First-principles data

Formula  Symmetry  System  Method  Remark  Result  measured
SrRbSb(100)  P4/nmm, tetragonal  d_slab = 8.4 Å  HSE06  -  calculated lowest direct band-gap energy E_dir 1.135 eV  -
Sn₅Ge₇  Cm, monoclinic  Si_{Ge} (site 2 of 7), 14.3% Si substitution  PBEsol  -  DOS near E_F (about ±0.4 eV) 0.103 states/eV per atom  -
Sn₂Pt₉Hf  P4/mmm, tetragonal  V_{Pt}⁰ (site 2 of 4), supercell size: 24 atoms, reference: pure elements  SevenNet-0 (machine-learned potential)  -  E_form 0.4 eV  -
BiCuBa  P-6m2, hexagonal  -  LDA  doubtful: it includes the strain energy of another functional's geometry  enthalpy of formation -0.5 eV per atom  -
VNb₃As₄Te₄  C2, monoclinic  -  r²SCAN  -  DOS near E_F (about ±0.4 eV) 0.455 states/eV per atom; DOS spin polarization near E_F 26.96 %; largest single-site spin moment (m_max) 2.043 μB; energy relative to the composition-weighted average of NbAsTe and VAsTe in their Immm forms -13.38 meV atom⁻¹  -
Zn3As2O8  P-1  -  PBEsol+U  -  atomic volume 12 Å3/atom  Zn3As2O8 (P21/c): volume 11.87 Å³/atom (diffraction)
Co₂Np  Fd-3m, cubic  V_{Np}⁰, Np-rich environment, 24 atoms per supercell  r²SCAN  doubtful: it includes the strain energy of another functional's geometry  E_form 0.0 eV  -
baddeleyite TiO₂(010)  -  d_slab = 7.3 Å  PBEsol  -  surface energy 2.0 J m⁻²  TiO2 (rutile, P42/mnm): mean surface energy 2.2 J/m² (surface enthalpy)
CuLaS₂  R-3m, rhombohedral  -  PBEsol0  -  onset energy of strong light absorption (abs. coeff. 10/μm) 4.221 eV; R(589 nm) 15.12 %; RI at 589 nm 2.272; optical extinction coefficient at a wavelength of 589 nm 0.000; RI at 193 nm 2.536; optical extinction coefficient at a wavelength of 193 nm 1.384  -
Sc2MnMoO6  R3  -  rSCAN  doubtful: it includes the strain energy of another functional's geometry  enthalpy of formation -2.9 eV per atom  -
Zn₂Cd₂Se₃Te(11-20)  R3m, rhombohedral  d_slab = 8.4 Å  HSE06  -  calculated bandgap 2.3 eV  -
Sr3CaS4  P4/mmm  (110) surface, 8.8 Å film  AM05  doubtful: it includes the strain energy of another functional's geometry  surface energy 0.4 J m⁻²  -
CuAg₄(001)  Cmcm, orthorhombic  d_slab = 4.0 Å  SOGGA  -  E_vac − E_F 4.5 eV  -
rock-salt PbPo  -  -  ωB97X  -  calculated widest gap in the density of states around E_F 4.018 eV; calculated HOMO-LUMO gap 4.018 eV  -
ordered Mg₀.₅Zn₀.₅O  I-42d, tetragonal  (001) biaxial strain, ε_∥ = +0.75%  GW (G₀W₀@r²SCAN)  -  calculated widest gap in the density of states around E_F 4.073 eV; calculated HOMO-LUMO gap 4.073 eV  Mg0.5Zn0.5O (alloy, P63mc): band gap 4.5 eV (film)
MnS₂  R-3m, rhombohedral  two-dimensional crystal, 2 monolayers  PBEsol+DMFT  -  largest local d moment surviving at long times in the paramagnet 2.788 μB; instantaneous d-shell moment (maximum over sites) 3.087 μB  -